{"formula": "WMo2AlN4", "sg": "Cm", "xc": "PET-OMat-S (machine-learned potential)", "compression modulus [GPa]": 85}
{"formula": "theta-alumina(001) slab", "sg": "C2/m, no. 12", "case": "t_film = 21.9 Å", "xc": "PBEsol", "ionization energy [eV]": 6.65}
{"formula": "yttrium monochloride", "sg": "R-3m, no. 166", "xc": "PBE+D3(BJ)", "average DOS within approximately ±0.2 eV of the Fermi level [states/eV per atom]": 1.606, "Fermi-surface average of v_F [10⁵ m/s]": 0.932}
{"formula": "LiCuS(11-20) slab", "sg": "P6₃/mmc, no. 194", "case": "t_film = 9.7 Å", "xc": "B3LYP", "electron affinity [eV]": 2.70}
{"formula": "In", "sg": "I4/mmm", "case": "(001) surface, 4.6 Å film", "xc": "PET-MAD-S 1.6 (machine-learned potential)", "E_surf [J/m^2]": 0.48, "lab value": "In (I4/mmm): mean surface energy 0.63 J/m² (generally measured just below the melting point)"}
{"formula": "InGa₅N₆", "sg": "Cm, no. 8", "case": "neutral N-site vacancy (site 1 of 6), 36-atom simulation cell, with respect to the elemental phases", "xc": "PBEsol+D3(BJ)", "remark": "doubtful: it includes the strain energy of another functional's geometry", "formation energy [eV]": 2.71}
{"formula": "sodium nitrite(010) slab", "sg": "Imm2, no. 44", "case": "t_film = 11.0 Å", "xc": "r2SCAN", "ionization energy [eV]": 6.60}
{"formula": "ordered Ga₀.₅Al₁.₅O₃", "sg": "Cm, no. 8", "case": "neutral Al-site vacancy (site 1 of 3), supercell of 30 atoms", "xc": "LAK", "calculated largest eigenvalue gap in the neighborhood of the Fermi level [eV]": 3.196, "calculated highest occupied to lowest unoccupied eigenvalue gap [eV]": 0.201, "lab value": "Ga0.5Al1.5O3 (alloy, R-3c): band gap 7.88 eV (film, XPS energy-loss onset)"}
{"formula": "MgCdCl4", "sg": "C2/m", "xc": "PBE0", "calculated E_gap [eV]": 6.08}
{"formula": "Hf₂Cd", "sg": "I4/mmm, no. 139", "xc": "PBE", "unit-cell parameter a [Å]": 3.099, "cell parameter along the c axis [Å]": 13.74, "calculated density [g/cm^3]": 11.81, "average nearest-neighbor distance [Å]": 3.077, "shortest interatomic distance [Å]": 3.066, "lab value": "a = 3.27, c = 11.88 Å (MoSi2 type)"}
{"formula": "Mg2Zn3CdSSe5", "sg": "P3m1", "xc": "r²SCAN+rVV10", "calculated E_gap [eV]": 1.72}
{"formula": "hexagonal La2O3", "sg": "P-3m1", "case": "(0001) surface, 18.6 Å film", "xc": "PBEsol", "remark": "doubtful: it includes the strain energy of another functional's geometry", "E_surf [J/m^2]": 0.80}
{"formula": "cesium hexafluorogermanate(110) slab", "sg": "Fm-3m, no. 225", "case": "t_film = 6.5 Å", "xc": "PBE0@PBE", "calculated minimum direct band gap [eV]": 8.990}
{"formula": "tantalum carbide", "case": "(001) thin film, ~9 Å thick", "xc": "PBE", "vacuum work function [eV]": 3.28}
{"formula": "CdAs", "sg": "Pbca, no. 61", "xc": "HSE06@PBE", "remark": "doubtful: the step to a band edge, which was taken from another method's bands, may not hold here", "calculated E_gap [eV]": 0.61}
{"formula": "ErTaO4", "sg": "I-4m2", "case": "(100) surface, 4.0 Å film", "xc": "PBEsol", "magnetic moment per atom [μ_B/atom]": 0.50}
{"formula": "Ru2GeSi", "sg": "P21", "case": "(100) surface, 14.4 Å film", "xc": "PBE", "average nearest-neighbor distance [Å]": 2.443, "film thickness measured between the outermost atomic centers [Å]": 12.94, "shortest interatomic distance [Å]": 2.398}
{"formula": "Ti₂PtNiSi₂", "sg": "Pmn2₁, no. 31", "case": "neutral Pt-site vacancy, 24-atom simulation cell, with respect to the elemental phases", "xc": "PBE", "remark": "doubtful: it includes the strain energy of another functional's geometry", "formation energy [eV]": 2.42}
{"formula": "BaEuO₂", "sg": "P4/mmm, no. 123", "xc": "MACE-MPA-0 (machine-learned potential)", "Debye temperature (elastic) [K]": 316.8}
{"formula": "PbSiGe₂(100) slab", "sg": "Pmn2₁, no. 31", "case": "t_film = 8.4 Å", "xc": "PBEsol", "electron affinity [eV]": 4.52}
{"formula": "AlB2-type magnesium diboride(11-20) slab", "sg": "P6/mmm, no. 191", "case": "t_film = 7.7 Å", "xc": "PET-MAD-S 1.6 (machine-learned potential)", "E_surf [J/m^2]": 2.50}
{"formula": "GeSb2Se2Te2", "case": "neutral Ge-on-Se antisite (next to 3 Sb) in a sheet, 28-atom cell, from the pure elements", "xc": "PBE", "remark": "doubtful: it includes the strain energy of another functional's geometry", "formation energy [eV]": 1.33}
{"formula": "NaAlSi", "case": "(100) thin film, approximately 8 Å thick, with Tl on the outermost Al sites", "xc": "PBE+D3(BJ)", "calculated E_gap [eV]": 0.00}
{"formula": "Y2ScInN4", "sg": "P4mm", "case": "(110) surface, 4.7 Å film", "xc": "SCAN", "electron affinity [eV]": 2.33}
{"formula": "cobalt aluminide", "case": "(110) thin film, approximately 10 Å thick, with Ga on the outermost Al sites", "xc": "PBE", "average nearest-neighbor distance [Å]": 2.443, "z_max − z_min of the atomic positions [Å]": 8.426, "nearest-neighbor distance between a substituted site and the rest of the film [Å]": 2.483}
{"formula": "Mg₂AsI", "sg": "R3m, no. 160", "case": "neutral As-site vacancy, supercell of 28 atoms", "xc": "HSEsol", "remark": "doubtful", "total spin moment m_s of the cell [Bohr magnetons]": 1}
{"formula": "SrFCl(11-20) slab", "sg": "P6₃/mmc, no. 194", "case": "t_film = 4.1 Å", "xc": "PBE+D3", "remark": "doubtful: it includes the strain energy of another functional's geometry", "E_surf [J/m^2]": 0.63}
{"formula": "ZnAl2O4 spinel", "sg": "Fd-3m", "case": "neutral Zn-on-Al antisite, 28-atom cell", "xc": "LDA", "remark": "doubtful: the moment doesn't fit the electron count, so bands are partly filled on this k-mesh", "calculated largest eigenvalue gap in the neighborhood of the Fermi level [eV]": 3.567, "calculated highest occupied to lowest unoccupied eigenvalue gap [eV]": 0.000}
{"formula": "bismuth telluroiodide", "sg": "P3m1, no. 156", "xc": "LDA", "cell volume per atom [Å3/atom]": 35.5}
{"formula": "titanium disulfide", "case": "nanosheet", "xc": "HSE06", "ionization energy [eV]": 6.02}
{"formula": "NbMoN₂", "sg": "P3m1, no. 156", "case": "Ta incorporated on the Nb sublattice (site 2 of 2), substituted fraction x = 1/8", "xc": "PBE", "substitution energy E_sub [eV]": 0.21}
{"formula": "Cu3Si", "sg": "I4/mmm", "case": "(100) surface, 3.6 Å film", "xc": "PBEsol", "E_surf [J/m^2]": 1.58}